HSE06 gives V11S21 [R-3] a computed band gap of 0.2 eV.
HSE06 gives NaLiAl3SbTe4 [Pm] a computed band gap of 1.9 eV.
HSE06 predicts that CuMg30InV16O72 [P3] has a computed band gap of 1.3 eV.
HSE06 gives Li4CdGe2TeSe6 [C2] a computed band gap of 2.6 eV.
r²SCAN predicts that AgHgVO4 [Pnma] has a computed band gap of 0.9 eV.
r²SCAN predicts that Ce20BiO42 [P-3] has a computed band gap of 0.2 eV.
HSE06 predicts that GaCH3Te [C2] has a computed band gap of 2.1 eV.
HSE06 predicts that CaHf8Sn7S24 [Pm] has a computed band gap of 1.7 eV.
r²SCAN gives CaLaSnSbO7 [Imma] a computed band gap of 2.4 eV.
r²SCAN predicts that Co6Pt18BP3 [P4/mmm] has a computed band gap of 0.0 eV.
r²SCAN+rVV10 gives Ca2AgGaTe4 [P21/m] a computed band gap of 1.1 eV.
r²SCANh predicts that Ag23SbBAs7S32 [Cm] has a computed band gap of 1.7 eV.
HSE06 predicts that GeSbTe2I [P321] has a computed band gap of 1.0 eV.
HSE06 predicts that CsMg2RhTa3O11(OH) [P-1] has a computed band gap of 4.0 eV.
HSE06 predicts that C12F10 [Fdd2] has a computed band gap of 4.9 eV.
r²SCAN gives Zr15GeO32 [P1] a computed band gap of 4.1 eV.
r²SCAN predicts that TiNb3O4 [I4/mmm] has a computed band gap of 0.0 eV.
r²SCAN+rVV10 gives CuGe12Si16P3 [P1] a computed band gap of 0.2 eV.
HSE06 gives Ra(NO3)2 [Pnma] a computed band gap of 5.3 eV.
HSE06 predicts that SnGe6Si [R3m] has a computed band gap of 0.3 eV.
r²SCAN+rVV10 gives CaTe [P63/mmc] a computed band gap of 2.0 eV. Experimentally, CaTe (Fm-3m) has an optical gap of 4.1 eV.
HSE06 predicts that BaLaZnTaO6 [Pc] has a computed band gap of 5.6 eV.
r²SCAN+U gives Cu2MoO6 [P42/mnm] a computed band gap of 0.5 eV.
HSE06 gives HfSn2O6 [Cmmm] a computed band gap of 3.4 eV.
r²SCANh predicts that Ag24OS7Br8 [P-1] has a computed band gap of 1.3 eV.
HSE06 gives Hf4TaIr2Cu3Al2Sn3 [C2] a computed band gap of 0.6 eV.
r²SCANh predicts that TlTaF6 [R-3] has a computed band gap of 6.3 eV.
HSE06 predicts that Na2Ti3O7 [P21/m] has a computed band gap of 4.8 eV. When it is measured, the optical gap is 3.7 eV (pristine, undoped, UV-vis diffuse reflectance).
HSE06 predicts that Ag2CdSnSe2S2 [Pc] has a computed band gap of 1.3 eV.
HSE06 gives Ge2(CN2)N2 [Pbca] a computed band gap of 4.8 eV.
HSE06 gives KNaNb2Te4 [P21/m] a computed band gap of 0.0 eV.
HSE06 gives Mg5In4Ga4Se17 [I-4] a computed band gap of 2.4 eV.